DFT results

BeHfSi [P63/mmc]
functional: PET-MAD-S 1.6 (machine-learned potential)
remark: without LO-TO splitting
maximum zone-center phonon frequency (no LO-TO splitting): 738 1/cm

OSn [Cmc2₁]
functional: DFT (LDA)
conduction-band effective mass: 0.27 m₀

Ga₂HgS₄ [Ama2], -1.2% (001) biaxial strain
functional: DFT (r2SCAN)
theoretical bandgap: 1.07 eV
measured: unstrained Ga2HgS4 (phase not stated): band gap = 2.84 eV (direct)

RuCoNi [P21/m], +1.5% biaxial strain in the (100) plane, other dimensions held
functional: DFT-PBE
DOS near EF (about ±0.2 eV): 1.453 states/eV per atom
spin polarization P close to the Fermi level: -16.79 %
maximum atom-resolved spin moment: 1.210 μ_B

Co9S8 [Fm-3m], +2% biaxial strain in the (001) plane
functional: DFT-PBEsol
cell volume per atom: 13.5 Å³ per atom
measured: unstrained Co9S8 (Fm-3m): volume = 14.39 Å³/atom (diffraction)

Ge₃Si₅ [P-43m], +2.4% biaxial strain in (111), no Poisson relaxation
functional: Tersoff (force field)
total energy per atom referenced to zero strain: 16.01 meV per atom
average of the two in-plane principal stresses (tension taken as positive): 4.842 GPa

Hg₂SSe [P-4m2]
functional: DFT (r2SCAN)
a-axis lattice constant: 4.287 angstrom
cell length c: 6.069 angstrom
density ρ: 7.625 g/cm3
mean nearest-neighbour (NN) spacing: 2.606 angstrom

HfO₆RuSr₂ [P4/mmm]
functional: SevenNet-0 (machine-learned potential)
remark: without LO-TO splitting
maximum zone-center phonon frequency (no LO-TO splitting): 755 1/cm

Al₂In₃N₆Sc [Cm]
functional: PET-OMat-S (machine-learned potential)
lowest ω_opt(Γ) (< 0 if imaginary): 86.70 1/cm

zinc-blende AlP
functional: HSEsol
theoretical bandgap: 2.21 eV
measured: band gap = 2.49 eV

GeO₆Si₂ [C2], +3% (001) biaxial strain
functional: rigid-ion Morse (force field)
total energy per atom referenced to zero strain: 5.437 meV per atom
average of the two in-plane principal stresses (tension taken as positive): 2.069 GPa

CrLiO₄Ti [Imma], +2.4% (010) biaxial strain
functional: DFT-PBEsol
maximum atom-resolved spin moment: 2.620 μ_B
total energy per atom referenced to zero strain: 8.273 meV per atom
average of the two in-plane principal stresses (tension taken as positive): 5.795 GPa

MoN₂Nb [R-3m]
functional: DFT-PBE
cell volume per atom: 10.5 Å³ per atom

HfO₆Pb₂Zr [Pmm2], -1% (001) biaxial strain
functional: MACE-MPA-0 (machine-learned potential)
total energy per atom referenced to zero strain: 1.893 meV per atom
average of the two in-plane principal stresses (tension taken as positive): -1.983 GPa

Ru2PtNi [P3m1]
functional: DFT-PBE
cell volume per atom: 13.7 Å³ per atom

SnSiO4 [Cmmm]
functional: rSCAN
remark: doubtful: it includes the strain energy of another functional's geometry
formation energy per atom: -2.23 eV per atom

CSi [P-6m2], starting from the P-6m2 structure
functional: LAK
theoretical smallest valence-to-conduction band gap at the same k-point: 2.300 eV
measured: CSi (3C, F-43m): smallest direct gap = 6.0 eV (298 K)

L10 GaTi, uniaxially strained by -1.2% along [001]
functional: MACE-MPA-0 (machine-learned potential)
lowest ω_opt(Γ) (< 0 if imaginary): 168.1 1/cm

AgBi₂BrS₃ [P2₁/m], uniaxially strained by +1.2% along [100]
functional: hybrid DFT (HSE06)
remark: doubtful: the step to a band edge, which was taken from another method's bands, may not hold here
theoretical bandgap: 1.33 eV

C₄MoTaZr₂ [C2/m], -1.5% (100) biaxial strain
functional: DFT-PBE
DOS near EF (about ±0.2 eV): 0.331 states/eV per atom
total energy per atom referenced to zero strain: 9.424 meV per atom
average of the two in-plane principal stresses (tension taken as positive): -8.643 GPa

Ge₃S₄Sn [Pm]
functional: PBE0@PBE
theoretical smallest valence-to-conduction band gap at the same k-point: 2.322 eV
measured: Ge0.75Sn0.25S (Pnma): smallest direct gap = 1.43 eV (nanostructure, diffuse reflectance)

AgAsF₄ [Cmmm]
functional: DFT-PBEsol
conduction-band effective mass: 0.87 m₀

As₃Nb₄P [P1], P1 atomic arrangement with 44% mixed pairs
functional: r2SCAN+D3(BJ)-ATM
remark: doubtful: it includes the strain energy of another functional's geometry
relative energy vs. Cm ordering: 2.382 meV per atom

HfNiSi₂ [Pmn2₁], uniaxially strained by -1.5% along [100]
functional: DFT-PBE
cell volume per atom: 14.2 Å³ per atom